Computed values

r2SCAN predicts that KRbCaZn2Se4 [Cm] has a volume of 27.5 Å³/atom.
r2SCAN gives Hf3SnO8 [I-42m] (+2.4% biaxial strain in the (001) plane) a lattice constant a of 5.187 Å, a lattice constant c of 10.36 Å, a density of 9.323 g/cm³, a mean distance to the nearest neighbour of 2.055 Å, a shortest distance from Hf to its first shell of neighbours of 2.088 Å and a strain normal to the (001) plane of -1.280 %.
PET-OMAD-S (machine-learned potential) gives SrBaNa2Sb2 [P-4m2] a bulk modulus of 24 GPa.
PET-OMAD-S (machine-learned potential) predicts that CaMg2S3 [Immm] has a volume of 19.1 Å³/atom.
PBEsol gives Zn3Ni2Zr [P6/mmm] a resistivity from phonons at 300 K (in the basal plane) of 42.02 μΩ cm, a resistivity from phonons at 300 K (along c) of 17.83 μΩ cm, an electron-phonon coupling constant λ of 0.553 and an electrons' mean free path at 300 K of 4.639 nm.
In the lab, SnCl2 (Pnma) shows a band gap of 3.9 eV (300 K, diffuse reflectance). RS-DDH+SOC predicts that SnCl2 [C2/m] has a theoretical band gap of 3.18 eV.
HSE06 gives Mn2SrBa2O8 [R-3m] ((0001)-plane biaxial strain: +1.5%) a lattice constant a of 5.771 Å, a lattice constant c of 20.84 Å, a density of 4.973 g/cm³, a mean distance to the nearest neighbour of 1.876 Å, a shortest distance from Ba to its first shell of neighbours of 2.503 Å and a longest distance from Ba to its first shell of neighbours of 2.957 Å.
PBEsol gives ZnCdMg4O6 [C2/m] (remark: without LO-TO splitting) a top optical phonon of 603 cm-1.
HSE06 predicts that Nb2CaO6 [C2/m] has a bulk modulus of 102 GPa.
LDA+U predicts that CrCa2O4 [I4/mmm] has a theoretical band gap of 0.00 eV.
HSE06+BSE predicts that Al2ScN3 [Imm2] has a refractive index at 589 nm with excitons of 2.358.
LDA gives Bi2Ba2O5 [P21/c] a volume of 17.7 Å³/atom.
PET-MAD-S 1.6+D3(BJ) (machine-learned potential) gives BiAg5Ba2Se6 [C2/m] an elastic Debye temperature of 191.3 K.
PBEsol gives Zn2CaSiGe [Cmcm] (remark: doubtful: it relaxed to a cell whose proportions differ from the given one's by over 8%) a volume of 18.2 Å³/atom.
r²SCAN+rVV10 gives ZnFe2MnN [P4/mmm] (+2% biaxial strain in (110), no Poisson relaxation) a density of states within about 0.2 eV of the Fermi level of 0.451 states/eV per atom, a spin polarisation near the Fermi level of -67.03 %, a largest spin moment on one atom of 3.289 μB, an energy relative to the unstrained cell of 10.80 meV/atom and a mean in-plane stress, positive in tension of 7.227 GPa.
MEAM (force field) predicts that cubic Al3Ti (-0.5% uniaxial strain parallel to [110]) has an energy relative to the unstrained cell of 0.199 meV/atom and a uniaxial stress, positive in tension of -0.781 GPa.
r2SCAN gives zinc-blende GaSb [F-43m] ((110)-plane biaxial strain: -1.5%) a volume of 28.2 Å³/atom.
PBEsol predicts that SnCdSSe [R-3m] has a lowest optical phonon at the zone centre (negative if imaginary) of 48.81 cm⁻¹.
WC gives AgCu3Sr2Te4 [C222] (remark: doubtful: it includes the strain energy of another functional's geometry) an energy of mixing from SrAg2Te2 and SrCu2Te2 in the I4/mmm structure of 15.82 meV/atom.
Experiment gives ZnO (P63mc) a band gap of 3.3 eV (adamantine, 300 K). HSE06 predicts that wurtzite ZnO [P63mc] has a theoretical smallest direct gap of 2.512 eV.
r2SCAN gives GaAs2 [Pa-3] (remark: without LO-TO splitting) a top optical phonon of 271 cm-1.
When TiNi3 (P63/mmc) is measured, the formation enthalpy is -168.8 kJ/mol, or -0.4374 eV/atom (298 K, direct synthesis calorimetry). HSE06 gives L12 TiNi3 [Pm-3m] an energy of formation of -0.42 eV/atom.
AM05 predicts that MnTa2 [I4/mmm] (remark: without LO-TO splitting) has a top optical phonon of 261 cm-1.
HSE06 predicts that TlScLi2S2Se2 [P1] has a theoretical band gap of 2.52 eV.